{"compound": "Cd2Pt3Si", "space_group": "R-3m", "method": "HISS", "remark": "without LO-TO splitting", "top zone-centre optical mode [cm-1]": 320}
{"compound": "MoTe2", "space_group": "P-6m2", "method": "r2SCAN+rVV10", "remark": "without LO-TO splitting", "top zone-centre optical mode [cm-1]": 293, "lab value": "MoTe2 (P63/mmc): highest zone-centre phonon = 290 cm⁻¹ (micro-Raman)"}
{"compound": "GaAl3P3Sb", "space_group": "Cm", "system": "-1% uniaxial strain along [010]", "method": "HSE06", "remark": "without LO-TO splitting", "top zone-centre optical mode [cm-1]": 429}
{"compound": "MgHg2Be2S5", "space_group": "Imm2", "method": "PBEsol", "remark": "without LO-TO splitting", "top zone-centre optical mode [cm-1]": 557}
{"compound": "PdIn", "space_group": "P63/mmc", "system": "on the lattice of AuIn", "method": "PBEsol", "remark": "without LO-TO splitting", "top zone-centre optical mode [cm-1]": 173}
{"compound": "NaLi2BrI2", "space_group": "I4/mmm", "system": "at 3 GPa", "method": "r2SCAN+D3(BJ)", "remark": "without LO-TO splitting", "top zone-centre optical mode [cm-1]": 222}
{"compound": "Na2Au2SnPbO4", "space_group": "C2", "system": "on the lattice of Ag2Au2SnPbO4", "method": "r2SCAN", "remark": "without LO-TO splitting", "top zone-centre optical mode [cm-1]": 601}
{"compound": "Al2CO", "space_group": "R-3m", "system": "at 3 GPa", "method": "PBEsol", "remark": "without LO-TO splitting", "top zone-centre optical mode [cm-1]": 775}
{"compound": "CaInAlGe2", "space_group": "P3m1", "method": "r2SCAN", "remark": "without LO-TO splitting", "top zone-centre optical mode [cm-1]": 272}
{"compound": "MgTiTeO6", "space_group": "P312", "method": "HSE06", "remark": "without LO-TO splitting", "top zone-centre optical mode [cm-1]": 714}
{"compound": "Ba2SnOS3", "space_group": "Immm", "method": "r2SCAN", "remark": "without LO-TO splitting", "top zone-centre optical mode [cm-1]": 484}
{"compound": "Pt2Mo-type VNi2", "space_group": "Immm", "system": "-0.8% biaxial strain in the (001) plane", "method": "PBEsol", "remark": "without LO-TO splitting", "top zone-centre optical mode [cm-1]": 286}